Simulation summary

Q: What does PBEsol give for TiWSr2O6 [No. 12]?
A: The formation energy from the elements is -2.9 eV per atom.

Task: estimate the PET-OMat-S (machine-learned potential) result for SnInAg [No. 216].
Answer: formation energy from the elements 0.1 eV per atom

Task: estimate the WC result for RuCrTa2 [No. 225].
Answer: near-Fermi-level density of states (DOS, window half-width ≈ 0.2 eV) 0.304 states/eV per atom and average vF 4.622 10⁵ m/s

Q: What does rVV10 give for C20H10N2 [No. 2]?
A: The cell volume per atom is 10 A^3/atom.
As measured, it has a volume of 10.24 Å³/atom (100 K, diffraction).

Task: estimate the PBEsol result for MoZr3C4 [No. 139].
Answer: frequency of the lowest Γ-point optical mode (negative values denote imaginary frequencies) 141.6 1/cm

Task: estimate the HSE06 result for Ni2AuCuCo [No. 99] (remark: doubtful: the cell isn't fully relaxed).
Answer: calculated Eg 0.0 eV

Q: What does r2SCAN+D3(BJ)-ATM give for C11H24Cl6Ga2Te2 [No. 2] (remark: doubtful: the cell isn't fully relaxed)?
A: The calculated Eg is 4.3 eV.

Task: estimate the WC result for Pb2FeMn [No. 123] (remark: doubtful: it includes the strain energy of another functional's geometry).
Answer: formation energy from the elements 0.6 eV per atom

Q: What does BEEF-vdW give for AgCoSb6 [No. 148]?
A: The near-Fermi-level density of states (DOS, window half-width ≈ 0.2 eV) is 0.650 states/eV per atom.

Q: What does rev-vdW-DF2 give for 2H β-GaSe?
A: The median optical transition energy is 4.313 eV.

Q: What does PET-OMAD-S+D3(BJ) (machine-learned potential) give for GaHgBr4 [No. 2] (+3% biaxial strain in the (001) plane)?
A: The E(ε) − E(0) is 3.829 meV per atom and the average in-plane stress (tensile positive) is 0.637 GPa.

Q: What does LDA give for K2NiF4-type Ca2SiO4 [I4/mmm]?
A: The VRH shear modulus G is 119.8 GPa, the Young's modulus E in the Hill approximation is 295.2 GPa, the stiffness matrix element C11 is 316.8 GPa, the stiffness matrix element C12 is 101.3 GPa and the stiffness matrix element C13 is 117.2 GPa.
As measured, Ca2SiO4 (phase not stated) has a Young's modulus of 140 GPa.